DFT results

Compound, Symmetry, System, Method, Remark, Result, experiment
wurtzite zinc sulfide, "P6_3mc, no. 186", +0.75% (0001) biaxial strain, DFT (PBEsol), without LO-TO splitting, highest Γ-point phonon frequency 337 1/cm, unstrained ZnS (F-43m): highest zone-centre phonon 277 cm⁻¹ (Raman scattering at room temperature)
hexagonal tungsten carbide, -, -, DFT-LDA, -, ρλ along the c-axis 26.96 10⁻¹⁶ Ω m², -
BeAlNi2, "Fm-3m, no. 225", -, DFT (PBEsol), -, computed band gap 0.00 eV, -
InAlN2, P3m1, -, DFT (PBEsol), -, c33 333.2 GPa; c44 62.41 GPa; polycrystalline Poisson's ratio ν (Hill average) 0.297; HV (empirical estimate) 11.48 GPa; isotropic aggregate VP 6.947 km/s; transverse elastic wave velocity in the polycrystal 3.731 km/s, -